Computed values

| Formula | Symmetry | Case | Method | Theoretical bandgap [eV] | experiment |
|---|---|---|---|---|---|
| Rb2AgBr7 | I4/mmm | - | MS1 | 1.0 | - |
| Pt2NiSi3 | R3m | -3% biaxial strain in the (11-20) plane, other dimensions held | HSE06 | 0.0 | - |
| Ca2MgO2I2 | C2/m | - | HSE06 | 4.4 | - |
| ScSbS | P4/nmm | +3% uniaxial strain along [001] | TPSS | 0.0 | - |
| HfPSe | Immm | - | HSE06 | 0.0 | - |
| C18H16Cl2N4Pd | P-1 | at 1.5 GPa | LDA | 2.4 | - |
| CaYAg2Ga4 | Amm2 | -1.5% uniaxial strain along [100] | r²SCAN | 0.0 | - |
| Ga4TeSe3 | R3m | - | HSE06+D3 | 1.7 | - |
| MgLaNi2As2 | P-3m1 | - | PBEsol+DMFT | 0.0 | - |
| RuIr6Ni | P4/mmm | - | r²SCAN | 0.0 | - |
| FePd4 | I4/m | spins 120° spiral | LDA | 0.0 | - |
| Cd5SSeTe3 | R3m | +4.5% biaxial strain in the (0001) plane, other dimensions held | HSE06 | 1.0 | - |
| La4Zn4Al3In | Pm | - | HSE06 | 0.0 | - |
| VS2 (vanadium disulfide) | P42/mnm | +2.25% shear strain between [001] and [110] | OFR2 | 0.0 | - |
| Y4Pt4GaSn | P4/mbm | - | r²SCAN | 0.0 | - |
| NaScTe2 | R-3m | - | LDA+U+SOC | 0.2 | band gap 1.2 eV (powder, optical absorption) |